Simulation summary

Task: estimate the AM05+SOC result for La2Zn2GeSn [P-6m2] (remark: doubtful: it includes the strain energy of another functional's geometry).
Answer: heat of formation -0.65 eV atom⁻¹

Q: What does GGA-PBEsol give for InB4PSbAs3 [P1]?
A: The Vickers hardness (empirical model) is 12.73 GPa, the longitudinal sound velocity v_l (polycrystalline) is 6.351 km/s, the speed of sound (shear waves, polycrystal) is 3.904 km/s and the Debye temperature (elastic) is 508.2 K.

Task: estimate the PBEsol+U result for Rb2VCl3F [#71] (uniaxial [001] strain of +1.6%) (remark: not the ground state).
Answer: net magnetic moment μ 0.43 Bohr magnetons per atom

Task: estimate the r²SCAN result for CdMg3ZnS2Te3 [#8] (-2.4% equibiaxial strain in (001), other strain components zero).
Answer: strain energy E_s 11.25 meV/atom and average of the two in-plane principal stresses (tension taken as positive) -2.781 GPa

Q: What does HSE give for BaMg2H6 [P4/mmm]?
A: The wavenumber of the lowest-lying optical phonon at the Brillouin zone centre (negative if imaginary) is 151.6 cm⁻¹.

Task: estimate the PBEsol+D3(BJ) result for Sn2TeSe4S2 [#5].
Answer: highest phonon frequency at q = 0 for the cell used in the calculation 290.2 cm⁻¹ and energy of mixing ΔE_mix (reference states: Sn2TeS6 and Sn2TeSe6, both in space group P-31m) 3.771 meV/atom

Task: estimate the r²SCAN result for Mn3GaN (manganese gallium nitride) [#221].
Answer: net magnetic moment μ 2.09 Bohr magnetons per atom

Task: estimate the PET-OMat-S (machine-learned potential) result for AgNiCu2 [Pmm2].
Answer: shear modulus (VRH average) 37.49 GPa, Hill-averaged Young's modulus 103.1 GPa, Poisson's ratio (Voigt–Reuss–Hill average) 0.375, longitudinal sound velocity v_l (polycrystalline) 4.465 km/s, speed of sound (shear waves, polycrystal) 1.999 km/s and Debye temperature (elastic) 285.6 K

Q: What does GGA-PBEsol give for Ga3BP4 [#160] (+2% uniaxial deformation along [0001], cell otherwise fixed) (remark: doubtful)?
A: The mean clamped-ion dielectric constant is 10.87 and the n_avg (long-wavelength limit, mean over directions) is 3.297.

Q: What does SCAN+rVV10 give for CaLu2AlO (calcium lutetium aluminum oxide) [#123]?
A: The density of electronic states g(E) within roughly 0.2 eV on either side of the Fermi level is 0.425 states/eV per atom.

Q: What does PET-OMat-S (machine-learned potential) give for YSc3Cu4Si4 (yttrium scandium copper silicide) [#12]?
A: The heat of formation is -0.63 eV atom⁻¹.

Q: What does TM give for La4Zn4Ge2InSn [#44]?
A: The density of electronic states g(E) within roughly 0.4 eV on either side of the Fermi level is 0.716 states/eV per atom.

Q: What does HISS give for Pt2ZnGa2 intermetallic [#164]?
A: The computed bandgap is 0.00 eV.

Task: estimate the r²SCAN result for Sn5HgSe6 (tin mercury selenide) [#12].
Answer: density 6.596 g/cm3, average nearest-neighbor distance 2.953 Å, a-axis length 7.303 Å, b-axis lattice constant 12.68 Å, lattice parameter c 7.305 Å and conventional unit-cell parameter β 109.2 degrees

Task: estimate the r²SCAN result for Ti2Sn2O7 [C2/m].
Answer: wavenumber of the lowest-lying optical phonon at the Brillouin zone centre (negative if imaginary) 80.49 cm⁻¹

Task: estimate the PET-OMat-S (machine-learned potential) result for Au2InSn7 intermetallic [#1].
Answer: heat of formation -0.10 eV atom⁻¹

Task: estimate the DD-RSH-CAM result for pyrochlore Lu2Ti2O7 [#227] (uniaxial [001] strain of -1%).
Answer: computed minimum direct band gap 5.450 eV

Q: What does HISS+SOC give for Hf2CoZnGe2 [P3m1]?
A: The average volume per atom is 15.8 Å³/atom.

Q: What does LDA give for KGdTe2 (potassium gadolinium telluride) [#166] (uniaxial [0001] strain of +1.6%)?
A: The net magnetic moment μ is 1.75 Bohr magnetons per atom.

Q: What does r²SCAN give for TiTa2W3 intermetallic [#123]?
A: The density of electronic states g(E) within roughly 0.2 eV on either side of the Fermi level is 1.027 states/eV per atom, the direction-averaged ω_p is 7.355 eV, the intraband plasma frequency ω_p (E ∥ ab) is 7.620 eV, the Drude plasma energy ħω_p along the c axis is 6.795 eV, the ρ × λ (directional average) is 5.639 10⁻¹⁶ Ω m² and the in-plane ρ_0 × λ (⊥ c) is 5.129 10⁻¹⁶ Ω m².

Task: estimate the BLYP+D3(BJ) result for skippenite (Bi2Se2Te) [#166] (at p = 1.5 GPa).
Answer: average volume per atom 29.6 Å³/atom
When Bi2Se2Te (R-3m) at ambient pressure is measured, the volume is 29.43 Å³/atom (diffraction).

Q: What does LDA give for half-Heusler YPdSb (-3.6% equibiaxial strain in (001), other strain components zero)?
A: The strain energy E_s is 49.42 meV/atom and the average of the two in-plane principal stresses (tension taken as positive) is -10.71 GPa.

Q: What does PET-OMat-S (machine-learned potential) give for SrMgScPt2 [I-4m2]?
A: The bulk modulus K is 74 GPa.

Task: estimate the r²SCAN result for TiMo3 intermetallic [#123].
Answer: resistivity ρ at 300 K 7.8 uOhm cm